Simulation summary

- AgGa₂AsSe₂ (I4̄m2, tetragonal): DD-r2SCANH with spin-orbit coupling bandgap difference (lowest direct − fundamental, DD-r2SCANH) 0.00 eV
- Ba₂CeMnO₅ (Imma, orthorhombic): r2SCAN+U average volume per atom 17.3 Å³ per atom
- La₄Pt₃Ga (Pmm2, orthorhombic), (001) facet: r²SCAN non-dissociative CH₄ adsorption energy with the r2SCAN functional -0.15 eV
- La₂In (P6̄m2, hexagonal): r²SCAN compression modulus 41 GPa
- double perovskite LiLa₂MoO₆: HSE net magnetization 0.10 μB per atom
- Fe₃Ga₂Ge₄ (Cmcm, orthorhombic): HSE calculated energy gap 0.00 eV
- Cu₇Zn₄Si (P1̄, triclinic): r²SCAN compression modulus 143 GPa
- Li5Bi (R-3m): r²SCAN compression modulus 21 GPa
- InAlSb2 (P-4m2): HSE calculated minimum direct energy gap 1.25 eV
- CdZnTe₂ (I4̄2d, tetragonal), Bi-on-Te substitution (Bi_Te): the study of a defect (r2SCAN+rVV10, against HSE06's band edges, with one trapped carrier's self-interaction removed) mid-gap defect formation energy in the most favourable chemical-potential limit 0.85 eV
- Cd₂OTe (I4̄2d, tetragonal): HSE average volume per atom 23.8 Å³ per atom
- NiAs-type NbS (P6₃/mmc, hexagonal), (101̄2) facet: r²SCAN surface energy γ 0.79 J m⁻²
- Ba₂Pt₁₀H (Cmm2, orthorhombic): r²SCAN formation enthalpy -0.52 eV per atom
- Zr₂BCl₂ (R3̄m, rhombohedral): vdW-DF3-opt2 average volume per atom 18.9 Å³ per atom
- BaSe₃ (P4̄2₁m, tetragonal): r2SCAN+rVV10 average volume per atom 28.3 Å³ per atom; vs experiment: volume = 28.15 Å³/atom (diffraction)
- MnFeGa (P63/mmc): r²SCAN lowest zone-center optical phonon frequency 106 cm-1, maximum phonon frequency ω_max at the Gamma point (no NAC) 315 cm-1